Simulation summary

| compound | symmetry | case | lab value | functional | volume [Å³ per atom] |
|---|---|---|---|---|---|
| orthorhombic zirconium aluminum boride (ZrAlB₄) | Pmmm, #47 | +2% equibiaxial strain in (001) | - | PBE | 9.8 |
| rhombohedral nickel oxide (NiO) | R3̄m, #166 | uniaxially strained by +3% along [112̄0] | unstrained NiO (Fm-3m): volume 9.11 Å³/atom (diffraction) | PET-OMat-S (machine-learned potential) | 9.5 |